According to VASP (PBEsol with hybrid band edges), CuInSe2:Be ([Be] = 10^15 cm⁻³, growth temperature 370 °C, anion share 1, Cu share 0.9) has a log₁₀ of the hole density in cm⁻³ of 16.16, an acceptor level above the valence band maximum of 0.0386 eV, a log₁₀ of the concentration of compensating charges in cm⁻³ of 19.61 and a μ − μ_sat of -0.570 eV. At the r2SCAN level, Pt2GaSn2 [#194] shows a density of 11.34 g/cm3, an E_hull (compound itself excluded from the hull) of 88 meV per atom, an E_coh of 4.62 eV atom⁻¹ and a Fermi-level density of states of 0.31 per eV per atom. At the r2SCAN level, Rb3GdO3 [#12] shows a magnetic moment of 0.00 μB per atom. According to PBEsol, Er2NiSb2 [R3m] has a density of 9.05 g/cm3 and a Fermi-level density of states of 0.18 per eV per atom. At the r2SCAN+rVV10 level, Bi2PoO4Cl2 [#139] shows a density of 8.35 g/cm3, an E_hull (compound itself excluded from the hull) of 21 meV per atom and an E_coh of 3.76 eV atom⁻¹. According to r2SCAN, Pb3Sb4O13 [#160] has an atomic volume of 14.4 Å^3/atom. According to r2SCAN, Mg3Pt4Hg [P4/mmm] has an enthalpy of formation of -0.69 eV atom⁻¹. At the r2SCAN level, MnCu3Be4 [#229] shows a calculated energy gap of 0.00 eV. At the r2SCAN level, PrRhGe3 [I4mm] shows an enthalpy of formation of -0.74 eV atom⁻¹. According to HSE06+D3, CuI [#62] has a magnetic moment of 0.00 μB per atom. According to our DFT code (r2SCAN), GaSb with Zn impurities at 10^20.21 cm⁻³, grown at 700 °C under conditions corresponding to 0.61 on a scale from anion-poor (0) to anion-rich (1) has a log₁₀ of the hole density in cm⁻³ of 20.21, an acceptor level above the valence band maximum of 0.0106 eV, a log₁₀ of the concentration of compensating charges in cm⁻³ of 14.62 and a μ − μ_sat of -0.439 eV. According to r2SCAN, SrHfO3 [#62] has a self-trapping energy EST of a hole of 0.56 eV and a self-trapped hole (STH) level above Ev of 1.65 eV. According to rev-vdW-DF2, Sn2Bi4TeSe [#160] has an atomic volume of 33.2 Å^3/atom. According to r2SCAN+rVV10, against HSE06's band edges, Be on Al's site in ZnAl2Se4 [I-4] has a depth of the impurity acceptor level above the top of the valence band of 0.79 eV and a depth of the deepest CTL from the closest band edge of 0.79 eV. According to HSE06, Cu4TiSe4 [P-43m] has a calculated direct band gap of 2.28 eV. Experimentally, it has a smallest direct gap of 1.35 eV (cubic, Cu-disordered, powder, UV-Vis spectrophotometry). At the r2SCAN+rVV10 level, LiIrSe2 [#164] shows an enthalpy of formation of -0.75 eV atom⁻¹. At the r2SCAN+rVV10 level, SnGe2O6 [P42/mnm] shows an enthalpy of formation of -1.88 eV atom⁻¹. According to r2SCAN, Zn2B3O6 [I-43m] has an enthalpy of formation of -2.21 eV atom⁻¹. According to r2SCAN+rVV10, CsCl-type LaIn [Pm-3m] has an atomic volume of 30.4 Å^3/atom. At the VASP and PySCF (embedded CASSCF) level, Cr3+-doped Cs2LiScF6 compressed to 8 GPa shows an E(²E) of 2.439 eV, a Stokes shift of the ⁴T_2 state of 0.346 eV and a photon energy of the emitted light of 1.473 eV. At the r2SCAN level, Mo3Ge4Si2 [#139] shows a density of 7.78 g/cm3, an E_hull (compound itself excluded from the hull) of 28 meV per atom, an E_coh of 4.87 eV atom⁻¹ and a Fermi-level density of states of 0.12 per eV per atom. At the r2SCAN level, TiVN2 [R-3m] shows a density of 5.68 g/cm3, an E_hull (compound itself excluded from the hull) of 27 meV per atom, an E_coh of 6.35 eV atom⁻¹ and a Fermi-level density of states of 0.12 per eV per atom. According to r2SCAN, Mg2PtF2 [P-3m1] has an atomic volume of 13.6 Å^3/atom. According to HSE06, BaWS4 [#82] has a calculated energy gap of 2.42 eV. At the a learned potential, on slabs that it relaxed and DFT didn't level, Pr2Co2Si2I [#115] shows a weighted surface energy ⟨γ⟩ from the Wulff construction (slabs optimised with an ML potential, not with DFT) of 0.67 J/m^2, a percentage area of the dominant form in the equilibrium habit, from slabs optimised with a machine-learned interatomic potential and not DFT of 62 %, a flatness of the Wulff polyhedron based on surface slabs relaxed only with a machine-learned force field of 3.69, an elongation of the Wulff construction from slabs optimized with a machine learning interatomic potential but not with DFT of 1 and an equilibrium morphology sphericity (slabs optimised by ML potential, not by DFT) of 0.71. At the r2SCAN+rVV10 level, CsCl-type YAl shows an enthalpy of formation of -0.45 eV atom⁻¹. At the RPBE level, the (001) surface of La2Sb [I4/mmm] (remark: on (001), nearest to La) shows a RPBE dissociative adsorption energy of CH4 (adjacent fragments) of 0.44 eV. At the r2SCAN level, Cu3Au-type Pt3Sn shows a density of 17.92 g/cm3, an E_hull (compound itself excluded from the hull) of -48 meV per atom, an E_coh of 5.47 eV atom⁻¹ and a Fermi-level density of states of 0.30 per eV per atom. At the HSE06+D3 level, Sb2Te5O16F8 [#1] shows a magnetic moment of 0.00 μB per atom. At the r2SCAN level, CdSnF6 [R-3] shows a calculated energy gap of 4.89 eV. According to PBEsol, the Au contact on (110)-oriented GaP has a work of separation of 1.89 J/m^2 and a Fermi-level pinning factor S of 0.083. According to r2SCAN+rVV10, Sr3Sn4S7 [Cm] has a magnetic moment of 0.00 μB per atom.